Computed values

Compound & Space group & Case & Theory & Remark & Result & measured \\
\hline
K2Ag3Br5 & C2/m, #12 & - & SevenNet-l3i5+D3(BJ) (machine-learned potential) & - & lowest optical phonon frequency at Γ (imaginary shown as negative) 27.29 cm^-1 & - \\
NiAl2S4 & C2/m, #12 & on the lattice of NiCr2S4 & WC & - & electronic density of states near the Fermi level (within about 0.2 eV) 0.417 states/eV per atom & - \\
Ca2RuCoSn4 & Amm2 & - & TASK & - & theoretical VBM–CBM gap 0.00 eV & - \\
Ni3In2Te2 & C2/m, #12 & +1.5% biaxial strain in the (100) plane & PBEsol & - & cell volume per atom 19.1 Å³/atom & - \\
In2CuMnS4 & Amm2, #38 & - & MACE-MPA-0 (machine-learned potential) & - & cell volume per atom 23.1 Å³/atom & - \\
HfNbSnS6 & P-31m, #162 & - & r2SCAN+D3(BJ) & - & crystal density 4.994 g/cm³; mean NN distance 2.522 Å; lattice parameter along the a axis 6.155 Å; length of lattice vector c 11.81 Å & - \\
SrTlO6Br & P312, #149 & - & MACE-MPA-0 (machine-learned potential) & without LO-TO splitting & maximum zone-center phonon frequency (no LO-TO splitting) 577 cm^-1 & - \\
C18H16S2 & P21/c & - & r2SCAN+D3(BJ) & - & cell volume per atom 9.8 Å³/atom & volume = 10.58 Å³/atom (300 K, diffraction) \\
Ba2Bi2O5 & P2_1/c, #14 & - & r²SCAN & - & lattice parameter along the a axis 7.415 Å; b-axis lattice constant 7.542 Å; length of lattice vector c 6.168 Å; crystal density 7.569 g/cm³; mean NN distance 2.212 Å; β angle of the conventional unit cell 100.7 ° & a = 7.341, b = 7.579, c = 6.072 Å (synchrotron X-ray and neutron powder diffraction, on the paper's own axes) \\
MgAgZn2S4 & Ama2, #40 & - & HSE06 & - & electronic density of states near the Fermi level (within about 0.4 eV) 0.316 states/eV per atom & - \\
Hg3Zn2S5 & I-4m2, #119 & - & LAK & - & harmonic average of the effective mass of holes over crystal directions 0.251 m0 & - \\
MnPt7 & I4/mmm, #139 & +2.25% uniaxial strain along [001], other dimensions held & PBEsol+DMFT & - & theoretical VBM–CBM gap 0.00 eV & - \\
IrCoGe2Si2 & R-3m, #166 & - & MACE-MPA-0 (machine-learned potential) & without LO-TO splitting & maximum zone-center phonon frequency (no LO-TO splitting) 294 cm^-1 & - \\
SmOF & P4/nmm, #129 & - & PBEsol & - & electronic density of states near the Fermi level (within about 0.2 eV) 2.482 states/eV per atom; spin polarisation near the Fermi level 100 %; largest on-site spin moment 5.001 μ_B & - \\
K4TaNb3N8 & P-4, #81 & - & LAK & doubtful: it includes the strain energy of another functional's geometry & formation energy -1.04 eV atom⁻¹ & - \\
Rb2GeClBr5 & I4mm, #107 & - & PBEsol & - & electron effective mass 0.32 m0 & - \\